Simulation summary

[r²SCAN] K₄SiCN₄ [#12]: calculated minimum direct band gap = 1.589 eV
[r²SCAN] ordered Mg₀.₅Zn₀.₅Te [#26], (100)-plane biaxial strain: +1.2%: calculated energy gap = 2.08 eV
[PET-OMat-S+D3(BJ) (machine-learned potential)] rock-salt calcium monotelluride, under an applied pressure of 1.5 GPa: V/N = 30.1 Å^3/atom [experiment: CaTe (Fm-3m) at ambient pressure: volume = 31.93 Å³/atom (diffraction)]
[PBEsol] AuIn₂Ga intermetallic [#160]: lowest optical phonon frequency at Γ (imaginary shown as negative) = 75.44 cm-1
[optB88-vdW] lead diselenide [#140], [100] axis strained uniaxially by +0.75%: lowest optical phonon frequency at Γ (imaginary shown as negative) = -28.43 cm-1
[MACE-MPA-0 (machine-learned potential)] SrPtNi intermetallic [#74]: V/N = 18.7 Å^3/atom
[PBEsol on HSE06 bands with spin–orbit coupling] InYSTe [#160]: μh (300 K, directional average) = 114.7 cm² V⁻¹ s⁻¹, μh (⊥ c, 300 K) = 86.99 cm² V⁻¹ s⁻¹, hole mobility parallel to c at room temperature = 170.3 cm² V⁻¹ s⁻¹
[HSE06] ZrNbAl intermetallic [#194]: formation energy = -0.38 eV/atom
[PBEsol] WIr₃ intermetallic [#221]: intrinsic resistivity at 300 K = 17.5 μΩ-cm
[rev-vdW-DF2] calcium rhodium phosphide CaRhP [#194]: calculated energy gap = 0.00 eV
[HSE06] indium mercury bismuth arsenide InHgBi₂As₂ [#6], in the unit cell of CdHgBi₂As₂: calculated energy gap = 0.00 eV
[r2SCAN+D3(BJ)] ordered HfSe₁.₅Te₀.₅ [#156], [11̄00] axis strained uniaxially by -0.75%: V/N = 26.4 Å^3/atom
[DD-RSH-CAM] barium lead telluride BaPb₂Te₃ [#164]: calculated energy gap = 1.71 eV
[r²SCAN] sodium indium niobium oxide Na₂InNbO₄ [#121] (remark: without LO-TO splitting): highest optical phonon frequency at Γ = 802 cm-1
[Tersoff (force field)] GeSi₂ [#141], (001)-plane biaxial strain: +2.4%, cell clamped out of plane: E_strain = 14.68 meV/atom, ⟨σ∥⟩ (tension positive) = 4.470 GPa
[r²SCAN] ScInGaAl intermetallic [#47]: V/N = 18.8 Å^3/atom